Formula & Symmetry & Functional & Remark & Maximum zone-center phonon frequency (no LO-TO splitting) [cm^-1] & experimental value \\
\hline
BAsO$_{3}$ & #9 & r²SCAN & without LO-TO splitting & 1346 & - \\
WBa$_{2}$O$_{5}$ & #62 & r²SCAN & without LO-TO splitting & 842 & - \\
Bi2S3 & Pnma & r2SCAN+rVV10 & without LO-TO splitting & 313 & - \\
TiCsF$_{5}$ & #123 & PBEsol & without LO-TO splitting & 608 & - \\
TlMgSb & #62 & r2SCAN+rVV10 & without LO-TO splitting & 240 & - \\
ZnLiI$_{7}$ & #1 & r²SCAN & without LO-TO splitting & 220 & - \\
tantalum orthoborate (TaBO$_{4}$) & #141 & r²SCAN & without LO-TO splitting & 1004 & - \\
U$_{5}$K$_{8}$Cs$_{2}$O$_{20}$ & #12 & r2SCAN+rVV10 & without LO-TO splitting & 765 & - \\
Ag$_{2}$KAs & #139 & r²SCAN & without LO-TO splitting & 231 & - \\
Ga2AlSb3 & Imm2 & r²SCAN & without LO-TO splitting & 317 & - \\
ReRhAs$_{2}$Te$_{2}$ & #4 & r2SCAN+rVV10 & without LO-TO splitting & 307 & - \\
K$_{4}$Po$_{3}$ & #186 & r2SCAN+rVV10 & without LO-TO splitting & 128 & - \\
SrRa$_{2}$Br$_{6}$ & #189 & r2SCAN+rVV10 & without LO-TO splitting & 146 & - \\
SrF2 & Pnma & HSE06 & without LO-TO splitting & 367 & SrF2 (fluorite, Fm-3m): highest zone-centre phonon 383 cm⁻¹ (300 K) \\
Sn$_{2}$BiNaTe$_{4}$ & #12 & r²SCAN & without LO-TO splitting & 139 & - \\
Bi2MoO6 & Aea2 & r2SCAN+rVV10 & without LO-TO splitting & 962 & Bi2MoO6 (gamma, Pca21): highest zone-centre phonon 853 cm⁻¹ (powder, Raman) \\
scheelite lithium yttrium tetrafluoride & - & r²SCAN & without LO-TO splitting & 473 & highest zone-centre phonon 447 cm⁻¹ (Raman) \\
Cd$_{2}$LiBrCl$_{4}$ & #156 & r2SCAN+D4 & without LO-TO splitting & 452 & - \\
KCu2GaS3 & Ama2 & r²SCAN & without LO-TO splitting & 411 & - \\
hexagonal BaBr2 & P-62m & r2SCAN+rVV10 & without LO-TO splitting & 145 & - \\
SnK$_{2}$As$_{2}$O$_{6}$ & #166 & HSE06 & without LO-TO splitting & 783 & - \\
TlLaSe2 & R-3m & r²SCAN & without LO-TO splitting & 153 & - \\
Bi$_{2}$YS$_{4}$Br & #12 & r2SCAN+rVV10 & without LO-TO splitting & 304 & - \\
gamma-tellurium(IV) oxide & - & r²SCAN & without LO-TO splitting & 812 & TeO2 (P43212): highest zone-centre phonon 786 cm⁻¹ (single crystal, 85 K, Raman scattering) \\
AlO(OH) & Pmn21 & r²SCAN & without LO-TO splitting & 2670 & AlO(OH) (boehmite, orthorhombic, Cmc21): highest zone-centre phonon 3290 cm⁻¹ (powder, 300 K, FTIR) \\
monolithium phosphate (LiH$_{2}$PO$_{4}$) & #33 & r²SCAN & without LO-TO splitting & 3250 & - \\
CaCd2P2 & P-3m1 & r2SCAN+rVV10 & without LO-TO splitting & 261 & - \\
Li2BeCl4 & Pmn21 & r²SCAN & without LO-TO splitting & 565 & - \\
Tl3Ag2BiTe4 & C2/m & r2SCAN+rVV10 & without LO-TO splitting & 119 & - \\
Sc3ErO6 & Ia-3 & r²SCAN & without LO-TO splitting & 659 & - \\
Li2MgGeO4 & P2/c & r²SCAN & without LO-TO splitting & 704 & - \\
La13Sc11O36 & P-1 & r²SCAN & without LO-TO splitting & 665 & - \\